First-principles data

| formula | space group | case | functional | remark | result | experimental value |
|---|---|---|---|---|---|---|
| As4 In5 P1 | I-4m2 | - | TPSS | doubtful: it includes the strain energy of another functional's geometry | enthalpy of formation -0.20 eV atom⁻¹ | - |
| Se4 Sn1 Zr1 | Cmmm | P = 1.5 GPa | DFT-r2SCAN | - | distance from selenium to the furthest atom in its first coordination sphere 2.765 Å; volumetric strain -2.261 % | - |
| MnP-type nickel monosilicide | - | - | SevenNet-l3i5 (machine-learned potential) | - | mean atomic volume 12.2 Å³/atom | volume 12.09 Å³/atom (diffraction) |
| Li1 Nb2 O4 | Fd-3m | - | DFT-r2SCAN | - | average DOS within approximately ±0.4 eV of the Fermi level 0.426 states/eV per atom | - |
| cubic perovskite lead zirconium oxide | - | relaxed from Pmmm | DFT-PBEsol | - | calculated direct gap Eg,dir 2.320 eV | - |
| HfC (hafnium monocarbide) | P6_3/mmc | P = 10 GPa | DFT-PBE | - | average DOS within approximately ±0.2 eV of the Fermi level 0.220 states/eV per atom | - |
| Ge1 Si11 | P-4m2 | +1.2% equibiaxial strain in (001) | PET-OMat-S (machine-learned potential) | - | mean atomic volume 21.0 Å³/atom | - |
| Hf1 N6 Ta3 Zr2 | Pmm2 | -1% equibiaxial strain in (010) | DFT-PBE | - | cell length a 3.140 Å; lattice parameter b 4.511 Å; unit-cell parameter c 9.466 Å; ρ_calc 12.23 g/cm^3; nearest-neighbor distance averaged over all atoms 2.210 Å; distance from tantalum to the closest atom in its first coordination shell 2.171 Å | - |
| ZrSe2 (zirconium(IV) selenide) | P2_1/c | - | DFT (LDA) | doubtful: it includes the strain energy of another functional's geometry | enthalpy of formation -1.28 eV atom⁻¹ | - |
| FeP | P63/mmc | - | DFT-r2SCAN | - | enthalpy of formation -0.19 eV atom⁻¹ | FeP (Pnma): formation enthalpy -28 kcal/mol (298 K) |
| Al2 Ga1 In1 Sb4 | P-4m2 | +1% strain applied along the [110] axis | HSE06@PBE | - | calculated direct gap Eg,dir 0.867 eV | - |
| SnPbSi6 | R3m | on the lattice of SnGeSi6 | GFN1-xTB (tight binding) | without LO-TO splitting | top zone-centre optical mode 470 cm-1 | - |
| TaCr5N6 | P-6m2 | at 6 GPa | SCAN | - | average DOS within approximately ±0.4 eV of the Fermi level 0.647 states/eV per atom | - |
| B1 lead(II) selenide | - | - | DFT-PBEsol | - | calculated band gap 0.17 eV | band gap 0.27 eV (powder, diffuse reflectance) |
| La1 O6 Sc1 Y2 | Cm | - | DFT-PBE | - | mean atomic volume 14.2 Å³/atom | - |
| Hf1 N3 Nb1 Ta1 | I4mm | - | LAK | - | average DOS within approximately ±0.2 eV of the Fermi level 0.316 states/eV per atom | - |